Zr8Sc7CuN16 (space group No. 164) / DFT (r2SCAN) / formation enthalpy -2.0 eV/atom
Co4ThCsGe4 (space group No. 123) / DFT (r2SCAN) / formation enthalpy -0.3 eV/atom
Zn2SiO4 (space group Pbca) / DFT (r2SCAN) / formation enthalpy -2.2 eV/atom; vs expt.: Zn2SiO4 (R-3): formation enthalpy = -1643 kJ/mol (298 K, Kubaschewski's thermochemical tables)
CsSc4FeIrTe2 (space group P4/mmm), no spin / DFT (r2SCAN) / formation enthalpy -0.9 eV/atom
Ni3ZrP3 (space group No. 139) / DFT (r2SCAN) / formation enthalpy -0.8 eV/atom
InAsO3 (space group No. 62) / DFT (r2SCAN) / formation enthalpy -1.5 eV/atom
TaRbTeO6 (space group No. 163) / hybrid DFT (HSE06) / formation enthalpy -1.9 eV/atom
Be2GaPN4 (space group Pc) / DFT (r2SCAN) / formation enthalpy -1.0 eV/atom
Al2Be15Zr2 (space group No. 166) / DFT (r2SCAN) / formation enthalpy -0.2 eV/atom
NbBa3K3O7 (space group No. 146) / hybrid DFT (HSE06) / formation enthalpy -2.3 eV/atom
YLaO2 (space group No. 62) / DFT (PBEsol) / formation enthalpy -2.9 eV/atom
AcAsS (space group No. 62) / DFT (r2SCAN) / formation enthalpy -1.9 eV/atom